DFT results

compound, space group, case, theory, remark, result, experiment
SiGeC2, P-4m2, "(100) facet, film thickness: 7.9 Å, termination: H", r2SCAN, -, slab thickness between the outermost non-H nuclei 6.391 Å; d_min (non-H atoms only) 1.871 Å, -
Zr2AlRu3, P-3m1, -, MACE-MPA-0 (machine-learned potential), -, formation energy per atom -0.7 eV/atom, -
LaYTa2O8, P2, "neutral native tantalum interstitial (Ta_i), 24-atom simulation cell", revTPSS, -, total spin magnetic moment of the cell 1 μ_B; largest atomic spin magnetic moment 0.363 μ_B, -
AlGaP2, P3m1, "(11-20) facet, 7.8 Å thick film", PET-OMat-S (machine-learned potential), -, surface formation energy 0.7 J/m2, -
Cd3MnZn2O6, Cm, -, TPSS, -, DOS within ~0.4 eV of EF 0.095 states/eV per atom; spin polarization near EF 63.65 %; largest atomic spin magnetic moment 3.833 μ_B, -
SiGe2, P3m1, "substitutional gallium on the silicon site (GaSi) (next to 4 Si), Ga doping level: 8.33%", PBEsol, -, lattice parameter a 3.972 Å; c lattice constant 19.36 Å; average distance from the dopant site to its 4 nearest neighbors 2.429 Å; relative change in volume per atom 0.438 %, -
Al4P2AsSb, Pmm2, -, BLYP, -, electron band mass 0.20 m_e, -
Sn2Ge5Si, R3m, -, r2SCAN, -, lattice parameter a 4.153 Å; c lattice constant 40.84 Å, -
NiSi, -, "film, in (001) orientation,, ca. 11 Å thick, outermost nickel exchanged for palladium", PBEsol, -, vacuum work function 4.6 eV, -
Ti3SSe5, -, two-dimensional structure, PBEsol, -, conduction band minimum below the vacuum level 5.7 eV, -
RbLiS, P4/nmm, "substitutional antimony on the sulfur site (SbS), substituted fraction x = 1/8", PET-OMat-S (machine-learned potential), -, ΔE_sub 3.2 eV, -
TaWSi4, Cmmm, "(010) surface, 11.9 Å film", r2SCAN, -, surface formation energy 2.3 J/m2, -
hexagonal Na3Sb, -, "neutral copper in an interstitial position (Cu_i), 24-atom simulation cell", SCAN, "doubtful: the moment doesn't fit the electron count, so bands are partly filled on this k-mesh", total spin magnetic moment of the cell 0.811 μ_B; largest atomic spin magnetic moment 0.013 μ_B, -
CdHgZn2S4, P3m1, "substitutional manganese on the zinc site (MnZn) (site 2 of 2), substituted fraction x = 1/8", r²SCAN+rVV10, -, total spin magnetic moment of the cell 5 μ_B; largest atomic spin magnetic moment 4.210 μ_B, -
β-Bi2Pd, -, with -1.2% equibiaxial strain applied parallel to (001), rev-vdW-DF2, -, DOS within ~0.4 eV of EF 0.390 states/eV per atom, -
Cd2SeS, P-4m2, -, WC, -, direction-averaged hole mass mh (harmonic mean) 0.199 m_e, -
LaRu3Si2, P6/mmm, -, PBE, -, DOS within ~0.4 eV of EF 0.835 states/eV per atom, -
Ca2NBr, R-3m, "(11-20) facet, 5.5 Å thick film", HSE06@PBE, -, calculated lowest direct band-gap energy E_dir 1.573 eV, -
WC-type MoP, -, "(11-20) facet, 4.9 Å thick film", PBE, -, surface formation energy 2.2 J/m2, -
BaSrTi2O6, Fm-3m, -, PW91, -, formation energy per atom -3.3 eV/atom, -
CoCuSi2, Pmn21, "(100) facet, 10.2 Å thick film", PBEsol, -, avg. NN distance rNN 2.254 Å; vertical distance between the film's topmost and bottommost nuclei 8.497 Å; shortest interatomic distance d_min 2.190 Å, -
CaMnFeAs2, I-4m2, "(100) facet, 5.7 Å thick film", PBEsol, -, avg. NN distance rNN 2.466 Å; vertical distance between the film's topmost and bottommost nuclei 4.140 Å; shortest interatomic distance d_min 2.295 Å, -
NaBiO2, C2/c, -, SevenNet-l3i5 (machine-learned potential), -, V/N 16 Å^3/atom, volume 15.60 Å³/atom (diffraction)
GaAlWO6, P-421m, -, PBE0@PBE, -, calculated lowest direct band-gap energy E_dir 3.878 eV, -
TiMoCo, Ima2, "substitutional platinum on the cobalt site (PtCo), substituted fraction x = 1/8", PBE, doubtful: it includes the strain energy of another functional's geometry, ΔE_sub -0.5 eV, -
HfNbAl6, C2/m, "(010) facet, 7.8 Å thick film", PBE, -, vacuum work function 4.2 eV, -
In2GaAl2Sb5, Imm2, "(100) facet, 9.1 Å thick film", PBEsol, -, VBM depth below vacuum 4.6 eV, -
half-Heusler YPtBi, -, "neutral platinum-on-bismuth antisite defect (PtBi), relative to the pure elements, supercell of 24 atoms", WC, doubtful: it includes the strain energy of another functional's geometry, energy of formation 1.8 eV, -
Si2SnGe, P-4m2, -, PBE, -, V/N 25 Å^3/atom, -
VAlO3, R-3, "(0001) facet, 13.6 Å thick film", PBE, -, vacuum work function 3.1 eV, -
TlVO3, Pbcm, "(010) facet, 5.5 Å thick film", r²SCANh, -, calculated bandgap 4.3 eV, -
hexagonal La2O3, -, "(0001) facet, 6.0 Å thick film", PBE, -, calculated bandgap 3.9 eV, bulk La2O3 (P-3m1): band gap 6.0 eV (approximate)